Crystal  Space group  System  Functional  Remark  Result  measured
orthorhombic Cs2O3Pb  Cmcm  -  DFT-r2SCAN  -  density ρ 6.37 g/cm³; energy relative to competing phases -59 meV per atom; cohesive energy 3.47 eV per atom  -
tetragonal AlSn2Zr5 (111)  I4/mcm  -  DFT-r2SCAN  -  work function 3.9 eV  -
hexagonal OSb3Se3  P6_3/m  -  r2SCAN+rVV10  -  V/N 26 Å^3/atom  -
hexagonal CSb3Th5 (11-22)  P6_3/mcm  -  DFT-r2SCAN  -  work function 3.1 eV  -
hexagonal RuSbU  P-62m  -  DFT-r2SCAN  -  formation enthalpy -0.5 eV per atom  -
trigonal K2TeO3 (potassium tellurite)  P-3  -  r2SCANh  -  magnetic moment per atom 0.0 μ_B/atom  -
cadmium germanium phosphide chalcopyrite  -  temperature: 300  DFT-HSE06  -  κL along c at 300 K (HSE06, phonon BTE) 15.55 W/(m K)  thermal conductivity = 11 W/(m K) (chalcopyrite, 300 K)
MgTeO4  P2/c  -  Meep, on r2SCAN with the gap of HSE06  -  metalens zone efficiency at 532 nm 20.4 %  -
tetragonal Ba3Nb2O7  I4/mmm  -  r2SCAN, from the elastic constants  -  longitudinal sound velocity vl (polycrystalline average) 6.01 km s⁻¹; polycrystalline transverse sound velocity 3.27 km s⁻¹; Debye temperature θD calculated from elastic constants 437 K  -
Ba2MnCd2As2O2  I4/mmm  -  DFT-r2SCAN  -  largest atomic magnetic moment 4.09 Bohr magnetons; spontaneous magnetization 0.00 T; magnetic energy difference ΔE = E_other − EFM (lowest-energy other order) -37 meV per magnetic atom  -
tetragonal ordered Mg0.25Hg0.25Cd0.5S  I-42m  -  r2SCANh  -  εs 10  -
tetragonal BeHg3S4  I-42m  -  ensemble Monte Carlo (on r2SCAN's valleys corrected by HSE06)  -  electron velocity roll-off from the peak field Ep to 2E_p 30 %; electron vd,max 1.99 10⁷ cm/s; field E at which electron vd reaches 90% of v_max 37 kV/cm; electron drift mobility in the field direction from Monte Carlo simulation 570 cm²/(V s); threshold field Eth for peak electron velocity 48 kV/cm; average carrier energy for electrons under a 100 kV/cm applied field 0.998 eV  -
orthorhombic NdCoO3  Pnma  -  DFT-r2SCAN  -  B0 200 GPa  bulk modulus = 165 GPa (295 K, lattice parameters under high pressure)
Mg2HgF6  P-31m  -  an optimally tuned hybrid (PBE-based, with a spin-orbit correction)  -  calculated lowest direct band gap minus fundamental band gap from the optimally tuned hybrid 0.73 eV  -
cubic BeTe4Zn3  P-43m  -  r2SCAN0  -  εs 9  -
Li5Fe7O12  C2  -  r2SCAN+U  -  density ρ 4.66 g/cm³; energy relative to competing phases 10 meV per atom  -
scheelite strontium tungstate  -  -  AMSET without the carriers' screening of phonons (r2SCAN's bands fitted to HSE06's, with spin-orbit coupling)  -  polar optical phonon (POP) fraction of intrinsic electron scattering at 600 K 98 %; n-type power factor anisotropy at 600 K (AMSET, best-axis peak over worst-axis value at the same doping) 3.5; (S²σ)_max along the best-performing axis (n-type, T = 600 K, AMSET) 2.1 μW/(cm K²); electrical conductivity σ calculated with AMSET for 10¹⁹ cm⁻³ electron doping at 600 K 1 S/cm; electron drift mobility μ computed using AMSET at a carrier density of 10¹⁹ cm⁻³ and 600 K 0.0 cm²/(V s)  -
SnNb2O6  C2/c  -  Boltzmann equation in r2SCAN  -  off-diagonal fraction κOD/κL at 300 K (BTE, r2SCAN) 23.63 %; mean relative spectral width of the phonon modes at 300 K from Boltzmann transport theory at the r²SCAN level 4.24 %; average κL at 300 K (BTE, r2SCAN) 2.48 W/(m K)  -
rhombohedral Ag3Al4  R-3m  -  r2SCAN+D4  -  density ρ 6.30 g/cm³; energy relative to competing phases 16 meV per atom; D(EF) 0.29 per eV per atom  -
triclinic BLaN2  P-1  -  HSE06, on the structure from r2SCAN, of the electrons alone, at long wavelengths  -  HSE06 refractive index 2.412; Δn (HSE06) 0.175  -
3R-calcium digermanide  R-3m  -  rev-vdW-DF2  -  V/N 24 Å^3/atom  -
tetragonal AgAsCu2Te4 (110)  I-4  -  r2SCAN+rVV10  -  surface energy per unit area 0.4 J/m2  -
tetragonal Ga2SSi  I-42d  -  DD-r2SCANH with spin-orbit coupling  -  Eg^dir − Eg (DD-r2SCANH) 0.21 eV  -
rhombohedral As2CdK4  R-3m  -  r2SCAN with the gap of HSE06, with independent particles  -  k (film, λ = 193 nm) 1.46; film RI at 193 nm 1.03  -
2H-barium nickelate (30-31)  -  non-spin-polarized  r2SCAN+U  may be polar  surface energy per unit area 1.1 J/m2  -
AgCuAl2S4  I-42m  (102) surface  DFT-r2SCAN  -  ionisation energy 5.7 eV  -
diamond-cubic Ge  Fd-3m  -  r2SCAN+rVV10  -  formation enthalpy 0.0 eV per atom  -
orthorhombic Bi24O41V2 (111)  P222  -  DFT-r2SCAN  -  surface energy per unit area 0.5 J/m2  -
ZrW7  P4/mmm  (111) surface  DFT-r2SCAN  -  work function 4.2 eV  -
beta-bismuth niobate  -  -  DFT-r2SCAN  -  formation enthalpy -2.3 eV per atom  -
orthorhombic ZrSi2 (zirconium disilicide)  Fddd  -  DFT-r2SCAN  -  RMS Fermi velocity vF,rms 7.93 10⁵ m/s; ħω_p,a 5.56 eV; plasma frequency ωp along b 5.87 eV; plasma frequency ωp along c 5.29 eV  -
rhombohedral ordered CdSe0.2S0.8 (11-20)  R3m  -  r2SCAN+rVV10  -  surface energy per unit area 0.6 J/m2  -